Simulation summary

| crystal | space group | system | method | volume per atom [Å3/atom] | expt. |
|---|---|---|---|---|---|
| C5H4N2O2 | P21/m | external pressure of 1 GPa | r²SCAN+D3(BJ) | 9.0 | C5H4N2O2 (P21/m) at ambient pressure: volume 10.17 Å³/atom (293 K, diffraction) |
| Ti3NbC2N2 | R-3m | - | PET-MAD-S 1.6 (machine-learned potential) | 10.2 | - |